Within DFT-PBEsol, Fe2Ge4La3 (C2/m, monoclinic) (under +1.2% shear between [100] and [010]) is found to have a magnetic moment of 0.1 μB/atom.
ordered Sr2.5Ca0.5Cd2 (P4/mmm, tetragonal) (biaxially strained by +2% in the (001) plane) was studied in DFT-r2SCAN, where its strain perpendicular to the (001) plane equals -1.653 %.
beta-CSi (biaxially strained by -1% in the (111) plane) was studied in DFT-PBEsol, where its cell volume per atom equals 10 Å³ per atom. Measurements on unstrained CSi (F-43m) find a volume of 10.35 Å³/atom (diffraction).
HfN8Si5 (I-4, tetragonal) was studied in DFT-HSE06, where its cell volume per atom equals 10 Å³ per atom.
Li2Nb6O30Ti7 (P3, trigonal) ([1-100] axis strained by -4.5%, remaining dimensions unchanged) was studied in DFT (LDA), where its calculated Eg equals 2.5 eV.
Sr4MgTe5 (I4/mmm) was studied in MACE-MPA-0 (machine-learned potential), where its B0 equals 36 GPa.
Within RPA@r2SCAN, SnSrZn (P-6m2, hexagonal) is found to have a formation enthalpy of -0.6 eV per atom.
Within DFT-r2SCAN, AsBa4I5 (Immm, orthorhombic) (remark: doubtful) is found to have an electron band mass of 0.51 m₀.
Within AM05, Ba4SrPbN2Bi2 (Cmmm) is found to have a formation enthalpy of -0.8 eV per atom.
Within DFT-PBEsol, Ga3AlN3Sb (Pm) is found to have a formation enthalpy of -0.4 eV per atom.
ordered ZrSe1.5Te0.5 (P-6m2, hexagonal) was studied in HSE06+D3(BJ), where its N(E) within ~0.4 eV of EF equals 0.225 states/eV per atom.
ordered PdSi2.5Ge0.5P2 (P1, triclinic) (-1.5% [010] uniaxial strain) was studied in CHGNet 0.3.0 (machine-learned potential), where its cell volume per atom equals 18 Å³ per atom.
InSe (C2/m, monoclinic) (biaxially strained by -1.5% in the (100) plane) was studied in rVV10 (remark: doubtful: it relaxed to a cell whose proportions differ from the given one's by over 8%), where its cell volume per atom equals 27 Å³ per atom.
HgMg2Se2Te (Cm, monoclinic) was studied in TPSSh, where its calculated min. direct gap equals 1.853 eV.
Mo5NbTa2 (I4/mmm, tetragonal) was studied in DFT-HSE06, where its B0 equals 257 GPa.
Within MACE-MPA-0 (machine-learned potential), B4Ta3 (Immm, orthorhombic) (biaxially strained by +2.4% in the (001) plane) is found to have an E(ε) − E(0) of 24.07 meV atom⁻¹ and a mean in-plane stress σ∥ (positive = tensile) of 14.88 GPa.
C14H4Br10 (P-1) (at 1 GPa) was studied in rVV10, where its hole effective mass mh* harmonically averaged over directions equals 2.252 m₀.
hawleyite (CdS) (under +1.5% shear between [110] and [001]) was studied in r2SCAN+D4, where its hole effective mass mh* harmonically averaged over directions equals 0.351 m₀, its E(ε) − E(0) equals 0.444 meV atom⁻¹ and its shearing stress (τ) equals 0.382 GPa. Experiment gives unstrained CdS (wurtzite, P63mc) a hole mass of 0.8 m_e.
Within DFT-r2SCAN, AuCuNiSr (Pm, monoclinic) (biaxially strained by +0.5% in the (100) plane) is found to have a cell volume per atom of 21 Å³ per atom.
Within optB88-vdW, Bi2InSe4 (R-3m, rhombohedral) is found to have a formation enthalpy of -0.4 eV per atom.
Within mBEEF, Au2MgSe4Si (I-42m, tetragonal) is found to have a cell volume per atom of 24 Å³ per atom.
Within PET-OMat-S (machine-learned potential), Cs2F6RbSb (I4/m, tetragonal) (remark: without LO-TO splitting) is found to have a maximum zone-center phonon frequency (no LO-TO splitting) of 417 1/cm.
CaMgO6TaY (F-43m, cubic) was studied in rMS-RPBEl, where its calculated Eg equals 3.5 eV.
Within OFR2, ordered In2.5Ga0.5Te4 (I-4, tetragonal) is found to have a N(E) within ~0.4 eV of EF of 0.305 states/eV per atom.
C4H12Br4FeAs (F-43m) (at 2 GPa) was studied in r2SCAN+D3(BJ), where its hole effective mass mh* harmonically averaged over directions equals 0.879 m₀ and its largest atomic spin magnetic moment equals 3.829 μB.
C7H12Cl6N6O6 (C2, monoclinic) was studied in r2SCAN+D3(BJ), where its lattice parameter b equals 8.493 angstrom, its unit cell dimension c equals 5.966 angstrom, its mass per unit volume equals 1.873 g cm⁻³, its avg. NN distance rNN equals 1.237 angstrom, its β (conventional cell) equals 98.77 deg and its smallest first-neighbour distance of carbon equals 1.237 angstrom. As measured, it has a = 17.865, b = 8.465, c = 6.117 Å (single crystal, 295 K, single-crystal X-ray diffraction, on the paper's own axes).
SrAg2Al3 (P6/mmm) was studied in PET-OMat-S (machine-learned potential), where its cell volume per atom equals 21 Å³ per atom.
Within DFT-PBEsol, C2O4Pt (P21/c, monoclinic) (remark: doubtful: a label or description may not fit the structure that was computed) is found to have a unit-cell edge length a of 5.118 angstrom, a lattice parameter b of 7.441 angstrom, a unit cell dimension c of 6.313 angstrom and a β (conventional cell) of 126.5 deg.
Within DFT-r2SCAN, MoPd2Ti3 (P-3m1, trigonal) (at 16 GPa) is found to have a N(E) within ~0.4 eV of EF of 0.888 states/eV per atom.
ordered GeSe0.25Te0.75 (Pm, monoclinic) was studied in r2SCAN+rVV10, where its cell volume per atom equals 26 Å³ per atom.
AgCu3Pd (C2/c, monoclinic) was studied in MACE-MPA-0 (machine-learned potential) (remark: without LO-TO splitting), where its maximum zone-center phonon frequency (no LO-TO splitting) equals 218 1/cm.
O6Pb2SnZr (Pmm2, orthorhombic) was studied in DFT-HSE06, where its electron band mass equals 0.35 m₀.